Calculated properties

Mg2AgZn (space group Fm-3m) | PBE | lattice constant a: 6.639 Å
AgAl₆ (space group R-3), Cd_Ag, substituted fraction x = 1/4 | PBEsol | lattice constant a: 7.571 Å | lattice constant c: 7.001 Å | mean distance from the doped site to its 12 nearest neighbours: 2.898 Å | change in volume per atom: 1.159 %
bismuth antimonide, thin film exposing the (11-20) face, ~9 Å thick | PBE | lattice constant a: 4.720 Å | lattice constant b: 7.775 Å | mean distance to the nearest neighbour: 3.003 Å | height between the outermost atoms: 7.103 Å
La₂PtAu (space group Amm2) | PBEsol | lattice constant a: 4.601 Å | lattice constant b: 3.945 Å | lattice constant c: 11.19 Å
Al₃BN₄ (space group Cmc2₁) | PBE | lattice constant a: 6.030 Å | lattice constant b: 10.42 Å | lattice constant c: 4.763 Å
Y₂Sc₂InN₅ (space group R3m) | PBE | lattice constant a: 3.348 Å | lattice constant c: 40.47 Å
BC₂N (space group P222₁) | PBE | lattice constant a: 3.600 Å | lattice constant b: 3.649 Å | lattice constant c: 3.606 Å
wurtzite germanium carbide | PBEsol | lattice constant a: 3.228 Å | lattice constant c: 5.311 Å | density: 5.864 g/cm³ | mean distance to the nearest neighbour: 1.979 Å | shortest distance between two atoms other than H: 1.979 Å
Mo (space group Im-3m) | PBE | lattice constant a: 3.161 Å | density: 10.09 g/cm³ | mean distance to the nearest neighbour: 2.737 Å | mean distance from Mo to its 8 nearest neighbours: 2.737 Å [observed: a = 3.15 Å (bcc, 298 K), density = 10.22 g/cm³ (bcc, 293 K)]
CaZn2P2 (space group C2/m), under +1.5% of biaxial strain in the (11-20) plane | PBEsol | lattice constant a: 7.009 Å | lattice constant b: 3.959 Å | lattice constant c: 6.833 Å
Ge₄STe₃ (space group Pm), In_Ge (site 3 of 4), biaxial ε_∥ = +4.5% in (010) ∥ {11-20}_hex of the parent lattice, 6.25% In-doped | rev-vdW-DF2 | lattice constant a: 4.498 Å | lattice constant b: 4.043 Å | lattice constant c: 12.44 Å | mean distance from the doped site to its nearest neighbour: 2.720 Å | change in volume per atom: 0.058 %
wolframite-type scandium tantalate | r²SCAN | lattice constant a: 4.807 Å | lattice constant b: 5.690 Å | lattice constant c: 5.111 Å
HgZnSeTe (space group R3m) | PBEsol | lattice constant a: 4.321 Å | lattice constant c: 21.05 Å
In₂PAs (space group P-4m2) | r²SCAN | lattice constant a: 4.247 Å | lattice constant c: 6.005 Å
HfZr₃C₂N₂ (space group Cm), S_N (next to 1 Hf and 5 Zr), x_S = 25% | PBE | lattice constant a: 11.07 Å | lattice constant b: 3.339 Å | lattice constant c: 5.791 Å | mean distance from the doped site to its 6 nearest neighbours: 2.496 Å | change in volume per atom: 5.541 %
YSc₂InN₄ (space group P4/mmm) | PBEsol | lattice constant a: 4.628 Å | lattice constant c: 4.637 Å
Sc₂InAl₂N₅ (space group R-3m) | r²SCAN | lattice constant a: 3.096 Å | lattice constant c: 37.72 Å
NaHg (space group Cmcm) | PBE | lattice constant a: 7.363 Å | lattice constant b: 10.85 Å | lattice constant c: 5.336 Å | density: 6.970 g/cm³ | mean distance to the nearest neighbour: 3.167 Å | shortest distance between two atoms: 3.137 Å [observed: a = 7.19, b = 10.79, c = 5.21 Å (diffraction, on the paper's own axes)]
Ga₂AlN₂As (space group P3m1) | PBEsol | lattice constant a: 3.342 Å | lattice constant c: 8.757 Å
Ba₃HfTi₂O₉ (space group Cmm2), F_O (next to 2 Hf), substituted fraction x = 1/18 | PBEsol | lattice constant a: 5.700 Å | lattice constant b: 17.07 Å | lattice constant c: 4.084 Å | mean distance from the doped site to its 2 nearest neighbours: 2.120 Å | change in volume per atom: -0.260 %
Ta₂Se₈I (space group I422) | PBEsol | lattice constant a: 9.436 Å | lattice constant c: 12.76 Å | density: 6.550 g/cm³ | mean distance to the nearest neighbour: 2.527 Å | mean distance from Ta to its 8 nearest neighbours: 2.647 Å [observed: a = 9.531, c = 12.824 Å (tetragonal, X-ray diffraction)]
LaErO₃ (space group P3m1) | PBE | lattice constant a: 3.813 Å | lattice constant c: 6.007 Å | density: 7.776 g/cm³ | mean distance to the nearest neighbour: 2.324 Å | shortest distance between two atoms: 2.211 Å
Al₄P₃As (space group Amm2), biaxially strained by -1.2% in the (001) plane | LDA | lattice constant a: 3.838 Å | lattice constant b: 7.675 Å | lattice constant c: 11.09 Å
D0a TaNi₃ | PBE | lattice constant a: 4.250 Å | lattice constant b: 5.115 Å | lattice constant c: 4.553 Å | density: 11.98 g/cm³ | mean distance to the nearest neighbour: 2.536 Å | shortest distance between two atoms: 2.528 Å [observed: a = 4.25, b = 5.114, c = 4.542 Å (diffraction, on the paper's own axes)]